First-principles data

When TlO4F (F-43m) is calculated with r²SCAN, the formation energy is 1.29 eV per atom.

We ran r²SCAN on a sheet of SnMgS2 (remark: doubtful) and found that its VBM depth below vacuum is 6.32 eV.

We ran SevenNet-l3i5 (machine-learned potential) on FeCd2AgTe4 (Cm) and found that its bulk modulus is 28 GPa.

We ran PW91 on Bi4GaIn3 (Cm) (constrained to the In3GaSb4 lattice) (remark: doubtful) and found that its density of states within about 0.2 eV of the Fermi energy is 0.066 states/eV per atom.

We ran PBEsol on Ti2PbCaO6 (Pmm2) (remark: doubtful) and found that its harmonic mean of the directional hole effective masses is 1.385 mₑ.

We ran PET-OMat-S (machine-learned potential) on V2GdGe2 (I4/mmm) (remark: without LO-TO splitting) and found that its maximum zone-center phonon frequency (no LO-TO splitting) is 289 cm-1.

We ran r²SCAN on SnInAu (Amm2) (under uniaxial strain of -1% in the [001] direction) and found that its longest Au–X distance (X = first-shell neighbor) is 2.903 Å and its strain averaged over the two transverse directions is 0.385 %.

When FeMnCa2Si2 (P-4m2) (strained +4.5% in shear between [001] and [100]) is calculated with PBEsol, the net magnetization is 0.51 Bohr magnetons per atom.

We ran PBE on bcc Sn (Im-3m) and found that its crystallographic density Dx is 7.142 g/cm³, its nearest-neighbor distance averaged over all atoms is 3.298 Å, its unit-cell edge length a is 3.808 Å and its shortest distance between tin and a neighbouring atom is 3.298 Å. Measurements on Sn (β (white, body-centred tetragonal), I41/amd) find a density of 7.29 g/cm³.

When Ga4TeSeS2 (Cm) is calculated with r²SCAN, the atomic volume is 24.3 Å^3/atom.

We ran LDA on HfTa2NbN4 (P2/m) and found that its density of states within about 0.2 eV of the Fermi energy is 0.382 states/eV per atom.

When VNb3O8 (Cmmm) is calculated with rSCAN (remark: doubtful: it includes the strain energy of another functional's geometry), the formation energy is -2.84 eV per atom.

We ran LDA on α-Fe and found that its density of states within about 0.2 eV of the Fermi energy is 1.030 states/eV per atom, its ⟨vF⟩ is 4.193 10⁵ m/s, its spin polarization ratio near the Fermi energy is 33.09 %, its isotropic shear modulus μ (Hill approximation) is 116.7 GPa, its isotropic Young's modulus in the Voigt–Reuss–Hill (VRH) scheme is 303.7 GPa and its C11 is 361.6 GPa. When Fe (Im-3m) is measured, the shear modulus is 80.26 GPa (298 K, 99.9% Fe), the Young's modulus is 212 GPa (polycrystal, 293 K, flexural resonance) and the C11 is 237 GPa (bcc, 250 K).

We ran CHGNet 0.3.0+D3(BJ) (machine-learned potential) on Ta2O5 (P2_1/m) and found that its lowest zone-centre optic mode frequency (negative when imaginary) is 69.46 cm-1.

When NbTiCN (P4/mmm) is calculated with MACE-MPA-0 (machine-learned potential), the formation energy is -1.04 eV per atom.

We ran r²SCAN on ZrAgS2 (R3m) (constrained to the LiZrS2 lattice) and found that its density of states within about 0.2 eV of the Fermi energy is 0.358 states/eV per atom and its ⟨vF⟩ is 5.138 10⁵ m/s.